DFT (PBEsol) gives ordered Hg0.5Zn0.5O (11-20) (space group #166) (9.6 Å thick layer) a calculated E_g^dir of 1.071 eV. r²SCAN+D3(BJ) predicts that the (100) surface of Bi2Se2Te (space group Immm) (12.7 Å film) has a calculated E_g^dir of 1.110 eV. In experiments on bulk Bi2Se2Te (alloy, R-3m), the band gap is 0.25 eV (ARPES at 10-80 K). HSE06 hybrid DFT gives the (10-10) surface of MgZn5Se4Te2 (space group P31m) (6.2 Å film) a calculated E_g^dir of 3.323 eV. HSE06 hybrid DFT gives a film, in (010) orientation, of HgGa2Se2 (film thickness ca. 9 Å, Miller–Bravais indices {11-20} in the hexagonal parent, Te substitution at the outermost Se positions) a calculated E_g^dir of 1.176 eV. HISS+SOC predicts that Cd2HgO3 (010) (space group #44) (5.4 Å thick layer) has a calculated E_g^dir of 1.891 eV. WC predicts that B-Ta2O5 (001) (8.0 Å thick layer) has a calculated E_g^dir of 3.098 eV. Experiment gives bulk Ta2O5 (Amm2) a band gap of 4.0 eV (powder, diffuse reflectance). HISS gives a two-dimensional (2D) nanosheet of WSSe (space group #6) (1 ML) a calculated E_g^dir of 2.213 eV and an orientationally averaged effective hole mass (harmonic average) of 0.354 m₀. When WSSe (alloy, P63/mmc) is measured, the optical gap is 1.77 eV (1 layer, micro-photoluminescence peak). DFT (PBEsol) predicts that SrPtTeO6 (11-20) (space group #149) (10.5 Å thick layer) has a calculated E_g^dir of 0.669 eV. DFT (PBEsol) predicts that InGa4P4As (space group R3m) has a calculated E_g^dir of 0.911 eV. HSE06 hybrid DFT predicts that Cu2ZnCl4 (space group #121) has a calculated E_g^dir of 3.136 eV. HSEsol predicts that a two-dimensional (2D) nanosheet of In2S3 (space group #36) (1 ML) has a calculated E_g^dir of 2.832 eV. Experiment gives bulk In2S3 (β, I41/amd) a smallest direct gap of 2.03 eV (300 K, optical). vdW-DF-cx predicts that KPbF2Br (100) (space group #63) (8.9 Å thick layer) has a calculated E_g^dir of 3.952 eV. HSE12 gives TlHfSe2Cl (space group #11) a calculated E_g^dir of 2.039 eV and an orientationally averaged effective hole mass (harmonic average) of 1.242 m₀. HISS gives the (101) surface of CaY2As2 (space group P4/mbm) (10.5 Å film) a calculated E_g^dir of 0.225 eV. HSE06 hybrid DFT gives ordered Hf0.25Zr0.5Ti0.25O2 (010) (space group #44) (10.1 Å thick layer) (remark: doubtful: a label or description may not fit the structure that was computed) a calculated E_g^dir of 3.811 eV. optB88-vdW predicts that the (110) surface of CaSn2S3 (space group I4/mmm) (5.7 Å film) has a calculated E_g^dir of 1.817 eV. r²SCAN+D3(BJ)-ATM predicts that CuNbO3 (010) (space group #2) (13.5 Å thick layer) has a calculated E_g^dir of 1.341 eV. In the lab, bulk CuNbO3 (C2/m) shows a smallest direct gap of 2.09 eV (powder, diffuse reflectance). HSE12 predicts that ordered GeSe0.5Te0.5 (space group #26) has a calculated E_g^dir of 1.361 eV. DFT (PBEsol) predicts that LaTl5Te4 (110) (space group #12) (8.9 Å thick layer) has a calculated E_g^dir of 1.173 eV. HSE06 hybrid DFT predicts that the (11-20) surface of BaMoSbO6 (space group P312) (5.4 Å film) (remark: doubtful) has a calculated E_g^dir of 0.663 eV. HSE06 hybrid DFT gives the (010) surface of Ga2Al3As4Sb (space group Imm2) (4.1 Å film) a calculated E_g^dir of 1.883 eV. HSEsol+SOC gives the (11-20) surface of InGa3PAs3 (space group R3m) (4.0 Å film) a calculated E_g^dir of 2.429 eV. HSE06+D3(BJ) gives a two-dimensional (2D) nanosheet of YPSe4 (space group #2) (2-layer slab) a calculated E_g^dir of 2.163 eV. HSE06 hybrid DFT predicts that MgSbSe2I (space group #12) has a calculated E_g^dir of 1.933 eV. revTPSS gives CsTlO2 (space group #166) a calculated E_g^dir of 1.302 eV. evGW0@PBEsol predicts that ordered Cd0.5Zn0.5S (010) (space group #26) (6.9 Å thick layer) has a calculated E_g^dir of 3.940 eV. HSE06 hybrid DFT gives a film, in (010) orientation, of K2NaGaAs2 (≈7 Å thick, K → Cs substitution at the outermost K sites) a calculated E_g^dir of 0.939 eV. r2SCAN meta-GGA gives NaC (010) (space group #71) (10.8 Å thick layer) a calculated E_g^dir of 3.591 eV. HSE06 hybrid DFT gives ordered PbS0.4Se0.2Te0.4 (010) (space group #44) (12.4 Å thick layer) a calculated E_g^dir of 1.637 eV. HSE06 hybrid DFT predicts that ordered Sc0.5In0.25Al0.25N (110) (space group #99) (4.5 Å thick layer) has a calculated E_g^dir of 2.541 eV. HSE06 hybrid DFT gives trirutile ZnTa2O6 (100) (7.1 Å thick layer) a calculated E_g^dir of 4.893 eV. When bulk ZnTa2O6 (Pbcn) is measured, the band gap is 4.36 eV. vdW-DF3-opt1 predicts that Na4SnSe4 (001) (space group #114) (10.9 Å thick layer) has a calculated E_g^dir of 1.620 eV.